Relaxed structures from a DFT study of interstitial Mn in Bi2Te3 (R-3m)

They can include metastable forms and reference structures, such as a clean host or a free molecule. Learned potentials proposed many of the starting structures, and made any amorphous part.

A periodic cell (Bi20MnTe30, charge +3, atomic moments summing to 2.3 μB), relaxed in r2SCAN+rVV10 with forces of up to 0.13 eV/Å left:
51
Lattice="-10.9873 3.8061 0 -2.1975 6.3435 -10.4599 -2.1975 -8.8809 -10.4599" pbc="T T T"
Te -4.41 -2.522 -20.883
Bi -13.164 -0.027 -18.87
Bi -8.749 -0.041 -18.818
Te -13.198 2.514 -17.157
Te -10.99 -1.275 -17.077
Te -6.6 -1.323 -17.087
Te -13.173 -2.535 -14.306
Te -8.796 -2.476 -14.307
Te -4.383 -2.447 -14.309
Te -10.988 1.312 -14.348
Te -13.13 5.102 -14.294
Te -6.561 1.471 -14.206
Te -8.59 5.048 -14.241
Bi -6.593 -3.752 -12.59
Bi -13.235 0.011 -12.638
Bi -8.883 -0.004 -12.569
Bi -10.964 3.76 -12.612
Bi -11.001 -3.779 -12.51
Bi -4.314 0.028 -12.477
Bi -13.113 7.515 -12.504
Bi -6.566 3.827 -12.235
Te -4.402 -5.148 -10.563
Te -13.14 2.555 -10.559
Te -8.769 -5.089 -10.501
Te -10.971 -1.256 -10.457
Te -6.629 -1.229 -10.543
Te -10.996 6.334 -10.469
Te -8.829 2.521 -10.37
Te -4.352 2.498 -10.383
Te -6.578 6.417 -10.362
Bi -4.416 -2.557 -8.69
Bi -2.248 -6.492 -8.49
Bi -6.669 1.243 -8.451
Bi -8.857 -2.437 -8.423
Bi -2.097 1.272 -8.358
Bi -11.005 1.316 -8.316
Bi -4.387 5.022 -8.336
Bi -8.731 5.063 -8.291
Te -2.392 -3.777 -6.689
Te -6.489 -3.706 -6.66
Te -4.422 -0.202 -6.719
Te -8.84 -0.023 -6.631
Te -6.595 3.717 -6.62
Te -2.185 3.743 -6.62
Te -10.977 3.763 -6.582
Mn -4.391 -2.537 -5.233
Te -2.301 -1.363 -3.804
Te -8.769 2.565 -3.769
Te -4.381 2.594 -3.84
Bi -2.234 1.313 -2.105
Bi -6.535 1.418 -1.977

A periodic cell (Bi20MnTe30, charge +3, atomic moments summing to 3.9 μB), relaxed in r2SCAN+rVV10:
51
Lattice="-10.9873 3.8061 0 -2.1975 6.3435 -10.4599 -2.1975 -8.8809 -10.4599" pbc="T T T"
Bi -13.172 -0.026 -18.875
Bi -8.772 -0.06 -18.843
Te -10.997 -1.298 -17.093
Te -6.619 -1.332 -17.092
Te -13.221 2.497 -17.149
Te -13.201 -2.532 -14.304
Te -8.829 -2.502 -14.295
Te -4.412 -2.481 -14.306
Te -11.01 1.289 -14.324
Te -13.17 5.094 -14.294
Te -6.616 1.325 -14.183
Te -8.719 5.073 -14.224
Bi -6.624 -3.783 -12.578
Bi -13.254 0.008 -12.607
Bi -11.004 3.768 -12.571
Bi -11.028 -3.802 -12.519
Bi -8.908 -0.025 -12.541
Bi -4.367 0.003 -12.495
Bi -13.134 7.53 -12.5
Bi -6.587 3.795 -12.284
Te -8.793 -5.084 -10.493
Te -4.422 -5.119 -10.52
Te -6.642 -1.254 -10.509
Te -13.167 2.52 -10.516
Te -10.971 6.323 -10.489
Te -11.027 -1.271 -10.446
Te -8.833 2.529 -10.419
Te -4.374 2.502 -10.424
Te -2.22 6.331 -10.441
Te -6.591 6.367 -10.411
Bi -4.427 -2.55 -8.65
Bi -2.254 -6.473 -8.472
Bi -8.863 -2.478 -8.432
Bi -6.646 1.241 -8.439
Bi -10.998 1.282 -8.362
Bi -2.103 1.274 -8.397
Bi -4.387 5.03 -8.354
Bi -8.747 5.041 -8.328
Te -4.391 -0.075 -6.756
Te -6.587 -3.791 -6.697
Te -2.297 -3.825 -6.71
Te -8.83 -0.041 -6.638
Te -6.6 3.724 -6.632
Te -2.184 3.747 -6.637
Te -10.993 3.761 -6.611
Mn -4.407 -2.54 -5.235
Te -2.223 -1.302 -3.774
Te -8.779 2.557 -3.787
Te -4.392 2.581 -3.839
Bi -2.239 1.307 -2.09
Bi -6.561 1.377 -2.003

A periodic cell (Bi20MnTe30, charge +1, atomic moments summing to 3.8 μB), relaxed in r2SCAN+rVV10 with forces of up to 0.10 eV/Å left:
51
Lattice="-10.9873 3.8061 0 -2.1975 6.3435 -10.4599 -2.1975 -8.8809 -10.4599" pbc="T T T"
Bi -8.772 -0.074 -18.885
Bi -13.178 -0.016 -18.877
Te -10.999 -1.298 -17.112
Te -6.617 -1.328 -17.107
Te -13.207 2.489 -17.135
Te -8.845 2.468 -17.083
Te -13.168 -2.505 -14.286
Te -8.774 -2.48 -14.269
Te -4.367 -2.482 -14.264
Te -10.973 1.301 -14.253
Te -13.144 5.091 -14.261
Te -6.57 1.342 -14.243
Te -8.725 5.108 -14.24
Bi -13.192 -0.001 -12.555
Bi -13.167 7.571 -12.551
Bi -10.992 -3.785 -12.516
Bi -6.588 -3.774 -12.531
Bi -8.81 -0.006 -12.49
Bi -4.359 0.006 -12.473
Bi -10.999 3.778 -12.492
Bi -6.563 3.829 -12.444
Te -8.783 -5.073 -10.478
Te -4.394 -5.127 -10.51
Te -13.174 2.532 -10.472
Te -4.384 2.533 -10.45
Te -2.205 6.346 -10.456
Te -10.988 6.353 -10.485
Te -10.985 -1.276 -10.44
Te -6.587 -1.266 -10.448
Te -8.79 2.54 -10.437
Te -6.591 6.366 -10.436
Bi -2.221 -6.459 -8.458
Bi -4.379 -2.626 -8.411
Bi -8.815 -2.504 -8.408
Bi -6.623 1.247 -8.433
Bi -10.973 1.282 -8.394
Bi -2.15 1.271 -8.413
Bi -4.396 5.041 -8.386
Bi -8.784 5.072 -8.378
Te -6.624 3.752 -6.663
Te -2.198 3.771 -6.656
Te -2.168 -3.899 -6.644
Te -8.813 -0.037 -6.644
Te -4.411 0.12 -6.587
Te -11.005 3.765 -6.644
Mn -4.408 -2.435 -5.491
Te -2.207 -1.274 -3.862
Te -8.766 2.583 -3.802
Te -4.375 2.621 -3.818
Bi -6.563 1.365 -2.035
Bi -2.218 1.353 -2.044

A periodic cell (Bi20MnTe30, charge -1, atomic moments summing to 2.5 μB), relaxed in r2SCAN+rVV10:
51
Lattice="-10.9873 3.8061 0 -2.1975 6.3435 -10.4599 -2.1975 -8.8809 -10.4599" pbc="T T T"
Bi -8.776 -0.057 -18.864
Bi -13.172 -0.016 -18.863
Te -10.981 -1.308 -17.108
Te -6.609 -1.312 -17.1
Te -13.219 2.512 -17.135
Te -8.82 2.557 -16.984
Te -6.573 1.283 -14.351
Te -13.179 -2.503 -14.287
Te -8.777 -2.491 -14.294
Te -4.391 -2.491 -14.281
Te -11.021 1.337 -14.312
Te -13.16 5.114 -14.268
Bi -10.987 -3.788 -12.526
Bi -6.594 -3.781 -12.543
Bi -13.199 0.007 -12.545
Bi -8.81 0.027 -12.544
Bi -4.398 0.042 -12.511
Bi -11.003 3.775 -12.51
Bi -6.537 3.918 -12.458
Bi -13.164 7.595 -12.522
Te -13.179 -5.069 -10.453
Te -8.784 -5.084 -10.475
Te -4.416 -5.106 -10.498
Te -10.978 -1.262 -10.483
Te -2.222 -1.274 -10.463
Te -6.612 -1.248 -10.486
Te -8.764 2.535 -10.464
Te -4.366 2.52 -10.442
Te -10.989 6.338 -10.443
Te -6.565 6.366 -10.428
Bi -2.234 -6.408 -8.438
Bi -4.445 -2.638 -8.43
Bi -8.804 -2.523 -8.415
Bi -6.581 1.223 -8.416
Bi -10.97 1.289 -8.409
Bi -2.168 1.252 -8.38
Bi -4.382 5.041 -8.38
Bi -8.776 5.06 -8.383
Te -8.808 -0.042 -6.657
Te -2.171 -3.87 -6.614
Te -10.954 3.735 -6.615
Te -6.591 3.753 -6.647
Te -2.196 3.76 -6.629
Te -4.404 0.069 -6.527
Mn -4.395 -2.507 -5.284
Te -2.179 -1.287 -3.937
Te -6.605 -1.226 -3.853
Te -8.746 2.561 -3.795
Te -4.378 2.571 -3.836
Bi -2.209 1.336 -2.057
Bi -6.547 1.32 -2.042

A periodic cell (Bi20MnTe30, charge -3, atomic moments summing to 3.6 μB), relaxed in r2SCAN+rVV10 with forces of up to 0.19 eV/Å left:
51
Lattice="-10.9873 3.8061 0 -2.1975 6.3435 -10.4599 -2.1975 -8.8809 -10.4599" pbc="T T T"
Bi -13.209 -0.085 -18.858
Bi -8.743 0.085 -18.871
Te -13.2 2.497 -17.185
Te -10.957 -1.279 -17.106
Te -6.58 -1.3 -17.146
Te -13.146 -2.579 -14.356
Te -4.433 -2.505 -14.365
Te -8.773 -2.499 -14.281
Te -10.97 1.333 -14.35
Te -6.676 1.361 -14.313
Te -13.166 5.131 -14.335
Bi -13.205 0.04 -12.664
Bi -4.438 0.025 -12.61
Bi -10.982 3.803 -12.568
Bi -6.581 -3.806 -12.523
Bi -10.982 -3.732 -12.474
Bi -8.8 -0.001 -12.525
Bi -13.135 7.591 -12.522
Bi -6.623 3.785 -12.42
Te -2.282 -1.334 -10.728
Te -8.773 -5.056 -10.463
Te -4.36 -5.025 -10.507
Te -11.035 -1.239 -10.52
Te -6.603 -1.225 -10.527
Te -4.399 2.502 -10.51
Te -13.176 10.125 -10.454
Te -8.829 2.547 -10.442
Te -10.984 6.285 -10.447
Te -6.559 6.325 -10.397
Bi -2.191 -6.431 -8.503
Bi -6.632 1.191 -8.457
Bi -8.785 -2.482 -8.439
Bi -4.357 4.979 -8.358
Bi -4.104 -2.408 -8.335
Bi -2.248 0.905 -8.306
Bi -11.293 1.412 -8.321
Bi -8.79 5.084 -8.346
Te -6.573 -3.748 -6.722
Te -8.864 -0.001 -6.688
Te -6.593 3.71 -6.661
Te -2.176 3.706 -6.656
Mn -2.179 -1.279 -6.559
Te -2.189 -4.016 -6.433
Te -4.526 0.201 -6.286
Te -10.837 3.868 -6.218
Te -6.585 -1.214 -3.809
Te -2.209 -1.223 -3.786
Te -8.712 2.546 -3.764
Te -4.373 2.585 -3.821
Bi -6.595 1.241 -2.002
Bi -2.194 1.399 -2.026

A periodic cell (Bi20MnTe30, charge +5, atomic moments summing to 2.7 μB), relaxed in r2SCAN+rVV10 with forces of up to 0.14 eV/Å left:
51
Lattice="-10.9873 3.8061 0 -2.1975 6.3435 -10.4599 -2.1975 -8.8809 -10.4599" pbc="T T T"
Te -4.419 -2.507 -20.878
Bi -13.179 -0.011 -18.854
Bi -8.783 -0.033 -18.802
Te -13.215 2.518 -17.15
Te -11.006 -1.272 -17.062
Te -6.62 -1.313 -17.086
Te -13.199 -2.507 -14.313
Te -8.818 -2.464 -14.307
Te -4.409 -2.439 -14.32
Te -11.019 1.313 -14.332
Te -13.145 5.116 -14.29
Te -6.602 1.404 -14.196
Te -8.673 5.071 -14.242
Bi -6.62 -3.726 -12.588
Bi -13.268 0.036 -12.635
Bi -10.991 3.788 -12.579
Bi -11.022 -3.768 -12.524
Bi -8.937 0.016 -12.547
Bi -4.335 0.045 -12.485
Bi -13.12 7.544 -12.488
Bi -6.579 3.853 -12.232
Te -8.794 -5.085 -10.507
Te -4.43 -5.121 -10.535
Te -6.624 -1.224 -10.506
Te -13.168 2.564 -10.527
Te -10.988 6.327 -10.473
Te -11.012 -1.231 -10.447
Te -8.831 2.533 -10.384
Te -4.384 2.518 -10.408
Te -6.59 6.411 -10.39
Bi -4.43 -2.543 -8.669
Bi -2.253 -6.48 -8.466
Bi -8.882 -2.444 -8.446
Bi -6.669 1.252 -8.43
Bi -2.077 1.277 -8.375
Bi -11 1.314 -8.324
Bi -4.398 5.02 -8.338
Bi -8.736 5.068 -8.291
Te -2.332 -3.791 -6.677
Te -6.58 -3.74 -6.693
Te -4.406 -0.116 -6.724
Te -8.845 -0.026 -6.63
Te -6.603 3.741 -6.602
Te -10.978 3.788 -6.583
Te -2.202 3.761 -6.617
Mn -4.398 -2.541 -5.217
Te -2.237 -1.314 -3.766
Te -8.788 2.584 -3.776
Te -4.394 2.606 -3.836
Bi -2.233 1.343 -2.1
Bi -6.567 1.431 -1.999

A periodic cell (Bi20MnTe30, charge +5, atomic moments summing to 4 μB), relaxed in r2SCAN+rVV10 with forces of up to 0.15 eV/Å left:
51
Lattice="-10.9873 3.8061 0 -2.1975 6.3435 -10.4599 -2.1975 -8.8809 -10.4599" pbc="T T T"
Te -4.402 -2.529 -20.88
Bi -13.143 -0.011 -18.849
Bi -8.751 -0.024 -18.827
Te -13.192 2.527 -17.151
Te -10.96 -1.277 -17.067
Te -6.586 -1.299 -17.093
Te -13.205 -2.523 -14.319
Te -8.824 -2.489 -14.312
Te -4.406 -2.472 -14.327
Te -11.018 1.283 -14.346
Te -8.67 5.039 -14.266
Te -13.149 5.092 -14.3
Te -6.596 1.37 -14.179
Bi -6.62 -3.752 -12.597
Bi -13.256 0.008 -12.629
Bi -8.923 -0.011 -12.567
Bi -10.996 3.755 -12.587
Bi -11.025 -3.792 -12.537
Bi -4.342 0.006 -12.511
Bi -13.114 7.514 -12.485
Bi -6.568 3.817 -12.247
Te -8.778 -5.082 -10.507
Te -4.418 -5.113 -10.531
Te -11.013 -1.242 -10.462
Te -6.61 -1.238 -10.511
Te -13.151 2.556 -10.53
Te -10.955 6.316 -10.466
Te -8.817 2.519 -10.394
Te -4.37 2.511 -10.412
Te -6.563 6.38 -10.397
Bi -4.412 -2.539 -8.672
Bi -2.228 -6.478 -8.488
Bi -8.858 -2.439 -8.449
Bi -6.638 1.264 -8.415
Bi -2.057 1.28 -8.363
Bi -10.97 1.323 -8.335
Bi -4.363 5.024 -8.329
Bi -8.713 5.069 -8.299
Te -2.307 -3.77 -6.661
Te -6.591 -3.748 -6.705
Te -4.384 -0.103 -6.749
Te -8.817 -0.021 -6.629
Te -6.574 3.742 -6.599
Te -10.952 3.792 -6.578
Te -2.161 3.758 -6.616
Mn -4.387 -2.543 -5.227
Te -2.198 -1.327 -3.766
Te -8.776 2.548 -3.774
Te -4.393 2.573 -3.833
Bi -2.23 1.303 -2.094
Bi -6.555 1.404 -1.981

A periodic cell (Bi20MnTe30, charge -2, atomic moments summing to 3 μB), relaxed in r2SCAN+rVV10:
51
Lattice="-10.9873 3.8061 0 -2.1975 6.3435 -10.4599 -2.1975 -8.8809 -10.4599" pbc="T T T"
Bi -13.201 -0.087 -18.855
Bi -8.751 0.072 -18.879
Te -6.584 -1.304 -17.157
Te -13.207 2.49 -17.186
Te -10.96 -1.277 -17.121
Te -13.147 -2.563 -14.342
Te -8.769 -2.504 -14.28
Te -4.417 -2.495 -14.345
Te -10.962 1.323 -14.336
Te -6.659 1.33 -14.278
Te -13.148 5.093 -14.321
Te -8.764 5.116 -14.242
Bi -13.189 0.047 -12.646
Bi -4.433 -0.001 -12.59
Bi -10.972 3.801 -12.564
Bi -13.141 7.56 -12.555
Bi -6.584 -3.795 -12.504
Bi -10.986 -3.725 -12.481
Bi -8.798 -0.014 -12.523
Bi -6.627 3.77 -12.405
Te -2.266 -1.343 -10.68
Te -8.776 -5.05 -10.467
Te -4.358 -5.027 -10.501
Te -11.029 -1.247 -10.512
Te -6.589 -1.226 -10.491
Te -4.383 2.499 -10.492
Te -10.998 6.304 -10.474
Te -13.168 10.114 -10.476
Te -8.852 2.548 -10.442
Te -6.565 6.325 -10.416
Bi -2.177 -6.468 -8.53
Bi -6.67 1.243 -8.476
Bi -8.785 -2.483 -8.418
Bi -4.357 4.995 -8.369
Bi -8.769 5.1 -8.374
Bi -4.147 -2.43 -8.292
Bi -2.206 0.939 -8.296
Bi -11.277 1.403 -8.32
Te -6.577 -3.77 -6.699
Te -8.873 0.016 -6.7
Te -6.605 3.735 -6.679
Te -2.178 3.734 -6.654
Mn -2.182 -1.276 -6.552
Te -2.222 -4.074 -6.519
Te -4.578 0.248 -6.399
Te -10.81 3.902 -6.275
Te -2.229 -1.241 -3.756
Te -8.713 2.547 -3.762
Te -4.372 2.622 -3.777
Bi -6.604 1.248 -1.996
Bi -2.186 1.409 -2.019

A periodic cell (Bi20MnTe30, atomic moments summing to 3.1 μB), relaxed in r2SCAN+rVV10 with forces of up to 0.12 eV/Å left:
51
Lattice="-10.9873 3.8061 0 -2.1975 6.3435 -10.4599 -2.1975 -8.8809 -10.4599" pbc="T T T"
Bi -8.775 -0.051 -18.872
Bi -13.167 -0.012 -18.888
Te -10.991 -1.293 -17.126
Te -6.619 -1.329 -17.117
Te -13.211 2.494 -17.138
Te -8.814 2.535 -17.018
Te -13.162 -2.527 -14.271
Te -8.767 -2.493 -14.259
Te -4.377 -2.506 -14.257
Te -10.979 1.298 -14.254
Te -6.564 1.347 -14.257
Te -13.148 5.091 -14.253
Te -8.729 5.063 -14.299
Bi -10.979 -3.794 -12.506
Bi -6.586 -3.779 -12.509
Bi -13.207 -0.012 -12.54
Bi -8.791 0.015 -12.505
Bi -4.379 0.021 -12.491
Bi -11.002 3.77 -12.493
Bi -13.173 7.588 -12.542
Bi -6.563 3.898 -12.422
Te -8.776 -5.091 -10.477
Te -4.404 -5.132 -10.505
Te -13.18 2.523 -10.48
Te -4.388 2.524 -10.465
Te -10.993 6.349 -10.489
Te -2.2 6.336 -10.463
Te -10.976 -1.286 -10.441
Te -6.591 -1.255 -10.444
Te -8.784 2.536 -10.442
Te -6.588 6.366 -10.436
Bi -2.22 -6.442 -8.448
Bi -4.389 -2.616 -8.377
Bi -8.795 -2.539 -8.42
Bi -6.617 1.241 -8.431
Bi -10.981 1.265 -8.403
Bi -2.159 1.275 -8.413
Bi -4.398 5.046 -8.397
Bi -8.78 5.072 -8.387
Te -8.814 -0.051 -6.663
Te -11.004 3.759 -6.658
Te -6.623 3.767 -6.666
Te -2.194 3.77 -6.668
Te -2.194 -3.889 -6.627
Te -4.412 0.164 -6.543
Mn -4.415 -2.389 -5.479
Te -2.205 -1.277 -3.889
Te -8.758 2.566 -3.8
Te -4.378 2.602 -3.807
Bi -6.561 1.318 -2.069
Bi -2.222 1.337 -2.042

A periodic cell (Bi20MnTe30, atomic moments summing to 4.5 μB), relaxed in r2SCAN+rVV10 with forces of up to 0.12 eV/Å left:
51
Lattice="-10.9873 3.8061 0 -2.1975 6.3435 -10.4599 -2.1975 -8.8809 -10.4599" pbc="T T T"
Bi -8.783 -0.06 -18.871
Bi -13.162 -0.013 -18.887
Te -10.997 -1.308 -17.126
Te -6.618 -1.325 -17.122
Te -13.211 2.492 -17.136
Te -8.835 2.518 -17.024
Te -13.164 -2.512 -14.271
Te -8.769 -2.489 -14.267
Te -4.374 -2.495 -14.263
Te -13.148 5.088 -14.255
Te -8.723 5.076 -14.267
Te -10.978 1.298 -14.247
Te -6.568 1.344 -14.236
Bi -10.987 -3.787 -12.509
Bi -6.586 -3.775 -12.525
Bi -13.199 -0.007 -12.538
Bi -8.801 -0.002 -12.491
Bi -4.383 0.017 -12.492
Bi -11.018 3.769 -12.491
Bi -13.173 7.589 -12.547
Bi -6.572 3.865 -12.416
Te -8.782 -5.072 -10.475
Te -4.407 -5.139 -10.505
Te -13.179 2.526 -10.468
Te -4.385 2.53 -10.46
Te -10.979 6.363 -10.491
Te -13.183 10.141 -10.46
Te -10.985 -1.285 -10.441
Te -6.588 -1.265 -10.442
Te -8.789 2.532 -10.446
Te -6.581 6.375 -10.431
Bi -2.215 -6.448 -8.45
Bi -4.38 -2.619 -8.386
Bi -8.802 -2.534 -8.408
Bi -6.623 1.24 -8.437
Bi -10.974 1.268 -8.398
Bi -2.141 1.288 -8.435
Bi -4.399 5.04 -8.392
Bi -8.781 5.061 -8.386
Te -8.813 -0.041 -6.651
Te -11.001 3.763 -6.662
Te -6.623 3.761 -6.662
Te -2.19 3.776 -6.667
Te -2.174 -3.897 -6.631
Te -4.4 0.153 -6.609
Mn -4.418 -2.393 -5.487
Te -2.215 -1.289 -3.876
Te -8.761 2.576 -3.801
Te -4.373 2.606 -3.807
Bi -6.566 1.335 -2.064
Bi -2.218 1.341 -2.042

A periodic cell (Bi20MnTe30, charge +2, atomic moments summing to 4.6 μB), relaxed in r2SCAN+rVV10:
51
Lattice="-10.9873 3.8061 0 -2.1975 6.3435 -10.4599 -2.1975 -8.8809 -10.4599" pbc="T T T"
Bi -13.169 -0.02 -18.876
Bi -8.771 -0.042 -18.845
Te -10.995 -1.296 -17.1
Te -6.617 -1.321 -17.091
Te -13.211 2.505 -17.147
Te -13.172 -2.51 -14.289
Te -8.796 -2.489 -14.285
Te -4.372 -2.463 -14.29
Te -10.986 1.305 -14.306
Te -13.144 5.107 -14.282
Te -6.587 1.348 -14.182
Te -8.706 5.097 -14.207
Bi -6.592 -3.767 -12.568
Bi -13.214 0.008 -12.58
Bi -10.981 3.778 -12.557
Bi -10.999 -3.784 -12.507
Bi -8.879 -0.008 -12.527
Bi -4.338 0.017 -12.488
Bi -13.112 7.552 -12.495
Bi -6.565 3.824 -12.28
Te -8.777 -5.068 -10.482
Te -4.405 -5.105 -10.512
Te -6.619 -1.245 -10.506
Te -13.158 2.546 -10.505
Te -10.952 6.336 -10.475
Te -11.014 -1.259 -10.449
Te -8.808 2.528 -10.422
Te -4.361 2.518 -10.42
Te -2.204 6.338 -10.444
Te -6.576 6.375 -10.413
Bi -4.418 -2.554 -8.646
Bi -2.242 -6.465 -8.464
Bi -8.855 -2.474 -8.432
Bi -10.987 1.297 -8.367
Bi -6.642 1.252 -8.437
Bi -2.103 1.278 -8.402
Bi -4.387 5.038 -8.357
Bi -8.754 5.067 -8.347
Te -6.598 -3.797 -6.706
Te -2.278 -3.826 -6.72
Te -4.39 -0.08 -6.743
Te -8.823 -0.031 -6.641
Te -6.606 3.733 -6.639
Te -10.985 3.771 -6.622
Te -2.187 3.755 -6.64
Mn -4.394 -2.538 -5.231
Te -2.187 -1.277 -3.764
Te -8.757 2.576 -3.779
Te -4.364 2.595 -3.837
Bi -2.211 1.312 -2.082
Bi -6.542 1.393 -2.004

A periodic cell (Bi20MnTe30, charge +4, atomic moments summing to 3.3 μB), relaxed in r2SCAN+rVV10 with forces of up to 0.14 eV/Å left:
51
Lattice="-10.9873 3.8061 0 -2.1975 6.3435 -10.4599 -2.1975 -8.8809 -10.4599" pbc="T T T"
Te -4.407 -2.533 -20.883
Bi -13.155 -0.019 -18.861
Bi -8.761 -0.047 -18.837
Te -13.204 2.523 -17.155
Te -10.978 -1.28 -17.076
Te -6.603 -1.307 -17.09
Te -13.187 -2.523 -14.311
Te -8.809 -2.486 -14.304
Te -4.39 -2.467 -14.32
Te -10.998 1.298 -14.338
Te -13.142 5.098 -14.291
Te -8.66 5.054 -14.251
Te -6.587 1.367 -14.167
Bi -6.604 -3.75 -12.59
Bi -13.236 0.012 -12.619
Bi -8.904 -0.012 -12.555
Bi -10.979 3.76 -12.583
Bi -11.012 -3.785 -12.525
Bi -4.335 0.004 -12.501
Bi -13.101 7.517 -12.487
Bi -6.561 3.81 -12.255
Te -8.773 -5.077 -10.503
Te -4.413 -5.115 -10.533
Te -11.013 -1.251 -10.457
Te -6.619 -1.237 -10.516
Te -13.148 2.55 -10.53
Te -10.953 6.325 -10.468
Te -8.821 2.527 -10.395
Te -4.365 2.508 -10.409
Te -6.568 6.384 -10.392
Bi -4.422 -2.54 -8.671
Bi -2.24 -6.49 -8.488
Bi -8.865 -2.441 -8.439
Bi -6.647 1.265 -8.424
Bi -2.076 1.282 -8.373
Bi -10.989 1.316 -8.343
Bi -4.376 5.022 -8.334
Bi -8.73 5.064 -8.306
Te -4.39 -0.098 -6.761
Te -6.584 -3.753 -6.706
Te -2.319 -3.781 -6.678
Te -8.827 -0.023 -6.633
Te -6.59 3.734 -6.608
Te -10.969 3.78 -6.591
Te -2.171 3.755 -6.621
Mn -4.392 -2.537 -5.233
Te -2.202 -1.325 -3.762
Te -8.763 2.556 -3.773
Te -4.38 2.58 -3.834
Bi -2.22 1.316 -2.09
Bi -6.544 1.417 -1.977

A periodic cell (Bi20MnTe30, charge +4, atomic moments summing to 4.6 μB), relaxed in r2SCAN+rVV10 with forces of up to 0.12 eV/Å left:
51
Lattice="-10.9873 3.8061 0 -2.1975 6.3435 -10.4599 -2.1975 -8.8809 -10.4599" pbc="T T T"
Te -4.398 -2.535 -20.893
Bi -13.146 -0.008 -18.862
Bi -8.747 -0.035 -18.831
Te -10.966 -1.282 -17.082
Te -6.59 -1.313 -17.088
Te -13.192 2.516 -17.143
Te -13.2 -2.521 -14.307
Te -8.823 -2.492 -14.296
Te -4.408 -2.476 -14.309
Te -11.012 1.289 -14.327
Te -13.164 5.099 -14.294
Te -6.609 1.329 -14.182
Te -8.714 5.075 -14.234
Bi -6.621 -3.771 -12.577
Bi -13.254 0.016 -12.608
Bi -11.001 3.775 -12.575
Bi -11.021 -3.797 -12.524
Bi -8.912 -0.014 -12.54
Bi -4.359 0.01 -12.497
Bi -13.127 7.534 -12.494
Bi -6.585 3.808 -12.281
Te -8.78 -5.076 -10.494
Te -4.412 -5.107 -10.517
Te -6.617 -1.246 -10.503
Te -13.151 2.536 -10.512
Te -10.954 6.33 -10.483
Te -11.014 -1.256 -10.443
Te -8.815 2.542 -10.413
Te -4.362 2.518 -10.423
Te -6.567 6.376 -10.41
Bi -4.395 -2.538 -8.645
Bi -2.225 -6.458 -8.465
Bi -8.842 -2.457 -8.434
Bi -6.621 1.258 -8.429
Bi -2.07 1.283 -8.387
Bi -10.968 1.302 -8.349
Bi -4.359 5.042 -8.347
Bi -8.713 5.061 -8.318
Te -6.577 -3.775 -6.692
Te -2.27 -3.803 -6.691
Te -4.37 -0.061 -6.745
Te -8.806 -0.024 -6.632
Te -6.572 3.742 -6.619
Te -10.956 3.79 -6.599
Te -2.159 3.76 -6.628
Mn -4.394 -2.537 -5.231
Te -2.209 -1.299 -3.779
Te -8.775 2.561 -3.784
Te -4.39 2.586 -3.837
Bi -2.234 1.305 -2.096
Bi -6.558 1.384 -2.002

A periodic cell (Bi20MnTe30, charge +2, atomic moments summing to 4.6 μB), relaxed in r2SCAN+rVV10 with forces of up to 0.32 eV/Å left:
51
Lattice="-10.9873 3.8061 0 -2.1975 6.3435 -10.4599 -2.1975 -8.8809 -10.4599" pbc="T T T"
Bi -8.75 -0.064 -18.79
Bi -13.124 -0.039 -18.804
Te -10.972 -1.361 -17.069
Te -6.561 -1.348 -17.065
Te -13.175 2.476 -17.083
Te -8.805 2.458 -17.068
Te -8.741 -2.505 -14.267
Te -4.352 -2.522 -14.275
Te -10.969 1.304 -14.255
Te -6.561 1.327 -14.264
Te -13.175 5.095 -14.27
Te -13.11 -2.52 -14.208
Te -8.769 5.121 -14.161
Bi -4.416 -0.01 -12.56
Bi -6.562 -3.8 -12.532
Bi -13.174 0.007 -12.488
Bi -8.767 0.023 -12.54
Bi -11.067 3.782 -12.487
Bi -13.158 7.57 -12.507
Bi -10.905 -3.691 -12.42
Bi -6.494 3.804 -12.443
Te -10.96 -1.288 -10.455
Te -6.587 -1.325 -10.483
Te -8.806 2.541 -10.479
Te -4.364 2.522 -10.47
Te -8.736 -5.083 -10.403
Te -4.378 -5.091 -10.418
Te -2.224 -1.271 -10.431
Te -10.97 6.31 -10.398
Te -6.532 6.3 -10.393
Te -13.132 10.111 -10.429
Bi -6.606 1.212 -8.624
Bi -2.169 -6.386 -8.385
Bi -4.435 -2.651 -8.403
Bi -8.76 -2.64 -8.396
Bi -11.059 1.323 -8.421
Bi -2.162 1.277 -8.354
Bi -8.797 5.035 -8.392
Bi -4.28 5.051 -8.362
Te -2.214 -3.855 -6.656
Te -8.835 -0.05 -6.713
Te -4.463 -0.031 -6.69
Te -6.572 3.672 -6.697
Te -2.151 3.748 -6.603
Te -11.005 3.757 -6.618
Mn -6.779 1.13 -5.224
Te -2.135 -1.244 -3.777
Te -8.699 2.529 -3.72
Te -4.34 2.51 -3.725
Bi -2.1 1.228 -2.001
Bi -6.524 1.254 -1.823
